Simulation summary

According to HSE, HgZnSeTe in P3m1 has a calculated bandgap of 0.17 eV. According to GGA-PBEsol, the (100) surface of Nb2RuSi2 in P4/mbm (12.1 Å film) has a calculated bandgap of 0.00 eV. According to GGA-PBEsol, a (110)-oriented film of NbRh2Al (≈8 Å thick, Al → Sn substitution at the outermost Al sites) has a calculated bandgap of 0.00 eV. According to r²SCAN, Mg2SiO4 in No. 164 has a calculated bandgap of 5.62 eV. Measurements on Mg2SiO4 (Pnma) find an optical gap of 8.4 eV (optical absorption and reflectivity).